First-principles data

Sc₃RhNi₂(1 1 0) (P4/mmm) (film 4.4 angstroms in thickness) was studied in PBEsol, where its work function equals 3.42 eV.
Substitutional Pb on the Pt site in Pt₂Si₃ (P6₃/mmc) (doped with 6.25% lead) was studied in PBEsol, where its average DOS within approximately ±0.4 eV of the Fermi level equals 0.281 states/eV per atom.
Within HSE06, substitutional Mn on the Ni site in PdNiGe (P4/nmm) (1 out of 8) is found to have an average DOS within approximately ±0.4 eV of the Fermi level of 0.247 states/eV per atom, a spin polarization around the Fermi energy of -29.11 %, a cell spin magnetic moment of 3.237 Bohr magnetons and a largest local magnetic moment (spin contribution) of 3.890 Bohr magnetons.
Within HSE06, the (10-10) surface of YbCuBi (P63mc) (4.0 Å film) is found to have a valence band maximum below the vacuum level of 4.02 eV.
Within r2SCAN, ordered W₀.₇₅Mo₀.₂₅(1 0 0) (I4/mmm) (film 6.7 angstroms in thickness) is found to have a work function of 4.83 eV.
The (001) surface of Ag2Al (C2/c) (6.9 Å film) was studied in HSE06 (remark: doubtful: it includes the strain energy of another functional's geometry), where its surface energy equals 0.82 J/m².
ordered RhAs₀.₅Sb₀.₅(0 0 1) (P2₁/c) (film 5.8 angstroms in thickness) was studied in r²SCAN+SOC, where its work function equals 4.80 eV.
Within PET-OMat-S (machine-learned potential), TiRu₂Pt₂Al₃(1 1 0) (P4mm) (film 10.9 angstroms in thickness) is found to have a surface energy of 1.62 J/m².
Within r2SCAN, substitutional Pt on the Rh site (next to 1 As, 2 Rh and 5 Sn) in Rh₄Sn₃As (Pm) (1 out of 16) is found to have a lattice constant a of 5.811 Å, a unit-cell parameter b of 3.742 Å, a cell parameter along the c axis of 6.585 Å, an average distance from the impurity site to the 8 nearest atoms of 2.768 Å and a relative change in mean atomic volume of 0.389 %.
SrLuCuSe₃ (Cmcm) was studied in r2SCAN, where its lattice constant a equals 4.044 Å, its unit-cell parameter b equals 13.52 Å and its cell parameter along the c axis equals 10.43 Å. Measurements on it find a = 4.05, b = 13.457, c = 10.402 Å (on the paper's own axes).
A neutral missing La atom in LaVO₄ (I4₁/a) (cell size N_atoms = 48) was studied in WC, where its cell spin magnetic moment equals 2.993 Bohr magnetons and its largest local magnetic moment (spin contribution) equals 0.552 Bohr magnetons.
Within PBEsol, substitutional Ga on the Si site (site 4 of 6) in Si₂CGe (Cm) (doped with 8.33% gallium) is found to have an average DOS within approximately ±0.4 eV of the Fermi level of 0.146 states/eV per atom.
Within vdW-DF2, Ir₂CoPt(1 1 0) (P4mm) (film 3.8 angstroms in thickness) is found to have an average DOS within approximately ±0.2 eV of the Fermi level of 1.567 states/eV per atom, a spin polarization around the Fermi energy of -19.24 % and a largest local magnetic moment (spin contribution) of 1.452 Bohr magnetons.
Within optB88-vdW, Y₃TaPt₁₂ (P4/mmm) is found to have an average DOS within approximately ±0.4 eV of the Fermi level of 0.466 states/eV per atom.
Within r2SCAN, the (110) surface of NaO (Cmce) (10.7 Å film) is found to have a surface energy of 0.64 J/m².
Within PBEsol+D3(BJ), a neutral missing As atom in ordered Ga₀.₅Al₀.₅P₀.₇₅As₀.₂₅ (Pm) (vs. pure elements, 32 atoms/cell) (remark: doubtful: it includes the strain energy of another functional's geometry) is found to have a ΔE_f of 3.60 eV.